DFT results

compound & space group & system & theory & volume [Å³/atom] & experiment \\
\hline
NaAu₂ & Fd3̄m, #227 & uniaxial strain ε = +1.5% along [110] & PET-OMAD-S (machine-learned potential) & 20 & unstrained NaAu2 (Fd-3m): volume = 20.16 Å³/atom (diffraction) \\